DFT results

Formula  Space group  Functional  Calculated band gap [eV]  experiment
TaCrGe  P-62m  r2SCAN  0.0  -
W3MoS8  P-6m2  HSE06  1.3  Mo0.25W0.75S2 (alloy, P63/mmc): band gap 2.27 eV (1 layer, 300 K, scanning tunnelling spectroscopy)
In$_5$Ga$_4$  C2/m, no. 12  r2SCAN  0.0  -
CaAl$_4$S$_7$  Pmn2$_1$, no. 31  HSE06  4.3  -
TaMnIrGa  F$\bar{4}$3m, no. 216  HSE06  0.9  -
half-Heusler HfRhBi  -  r2SCAN  0.5  -
KAg(NO$_3$)$_2$  C2/c, no. 15  HSE06  3.9  -
Ca$_2$PtCu$_4$Ge$_3$  P$\bar{4}$m2, no. 115  r2SCAN  0.0  -